First-principles data

Calculations on MgSeO4 (space group I-4) (+1.5% biaxial strain in the (001) plane) with r2SCAN meta-GGA yield a computed Eg of 5.02 eV.
Calculations on La2GaSi3 (space group Pmm2) (on the lattice of Sr2GaSi3) with HSE06 hybrid DFT yield a computed Eg of 0.00 eV.
Calculations on La2YCd3 (space group P-3m1) with r2SCAN meta-GGA yield a computed Eg of 0.00 eV.
Calculations on SrLiBi (space group P6_3/mmc) with WC yield a computed Eg of 0.61 eV.
In experiments on unstrained WSe2 (layer-type, P63/mmc), the band gap is 1.2 eV. With HSE06+D3(BJ), we obtain for 2H-WSe2 (space group P63/mmc) (+3% uniaxial strain along [11-20]) a computed Eg of 1.45 eV.
Measurements on TiO2 (Pbcn) find a band gap of 3.18 eV (powder, nanostructure, valence-loss EELS and UV-VIS diffuse reflectance). With HISS, we obtain for titanium dioxide-II a computed Eg of 4.95 eV.
Calculations on Bi4Te4SeS (space group P2/m) (on the lattice of Sn4Te4SeS) with HISS yield a computed Eg of 0.61 eV.
With RS-DDH, we obtain for In3GaSe4 (space group R3m) a computed Eg of 1.16 eV.
Calculations on Bi2STeCl2 (space group P3m1) (+1% uniaxial strain along [0001]) with HSE06+D3 yield a computed Eg of 1.62 eV.
Calculations on TiAlSi (space group Cmcm) (on the lattice of TiGaSi) with HSE06 hybrid DFT yield a computed Eg of 0.00 eV.
With HSE06 hybrid DFT, we obtain for Hf3ZrCN3 (space group P4/mmm) a computed Eg of 0.00 eV.
With HSEsol, we obtain for WVTe4 (space group R3m) a computed Eg of 0.39 eV.
Calculations on Na3H2F (space group I4/mmm) with MS0 yield a computed Eg of 4.82 eV.
In experiments on RhAsS (phase not stated), the band gap is 1.2 eV. With rMGGAC, we obtain for RhAsS (space group P213) a computed Eg of 1.70 eV.
Calculations on Sr3Ca3CoCu2Al3 (space group Cm) with HSE03+SOC yield a computed Eg of 0.00 eV.
When Mg0.25Zn0.75S (alloy, P63mc) is measured, the band gap is 3.95 eV (film, 300 K, optical transmission). With M06-HF, we obtain for ordered Mg0.25Zn0.75S (space group P-43m) (-4.5% biaxial strain in the (001) plane, other dimensions held) a computed Eg of 8.52 eV.
Calculations on Pb2Mg2S3Se (space group R-3m) (on the lattice of Pb2Cd2S3Se) with HSE06 hybrid DFT yield a computed Eg of 1.20 eV.
Calculations on Ta2Al3 (space group P4/m) with r2SCAN meta-GGA yield a computed Eg of 0.00 eV.
With GGA-PBEsol, we obtain for Nb2VMo (space group Fm-3m) a computed Eg of 0.00 eV.
Calculations on Mg2BeCd3Te6 (space group P3m1) with TASK yield a computed Eg of 2.42 eV.
Measurements on unstrained Sr2Sb2O2S3 (P21/c) find a band gap of 2.44 eV (powder, diffuse reflectance). With r2SCAN+rVV10, we obtain for Sr2Sb2O2S3 (space group C2/m) (+2.4% biaxial strain in the (001) plane) a computed Eg of 1.21 eV.
With r2SCAN-L, we obtain for La2NiP2 (space group I4/mmm) (+1.5% biaxial strain in the (100) plane) a computed Eg of 0.00 eV.
With HSE12s+SOC, we obtain for BaPt4Zn (space group F-43m) a computed Eg of 0.00 eV.
With QSGW, we obtain for LiScAlBiO6 (space group R3) a computed Eg of 3.96 eV.
With evGW0@r2SCAN, we obtain for LaAuSO2 (space group P2_1) (-1.2% biaxial strain in the (001) plane) a computed Eg of 3.09 eV.
With GGA-PBEsol, we obtain for K4Cu4SeS3 (space group Imm2) a computed Eg of 0.34 eV.
Calculations on InGa3Al2Sb6 (space group Pmm2) with DD-r2SCANH yield a computed Eg of 0.84 eV.
With r2SCAN meta-GGA, we obtain for Ru4NiAu (space group P4/mmm) a computed Eg of 0.00 eV.
Calculations on Sr6S5Se (space group C2/m) (+1.5% biaxial strain in the (001) plane) with GGA-PBEsol yield a computed Eg of 2.20 eV.
With r2SCAN+rVV10, we obtain for Mg3Sc3Pt2 (space group P-62m) a computed Eg of 0.00 eV.
With DFT-LDA, we obtain for Sc2NiGa (space group P4/mmm) a computed Eg of 0.00 eV.
Experiment gives unstrained BN (zincblende, F-43m) a band gap of 6.4 eV (300 K). Calculations on c-boron nitride (-1.2% uniaxial strain along [001]) with Hartree-Fock yield a computed Eg of 13.46 eV.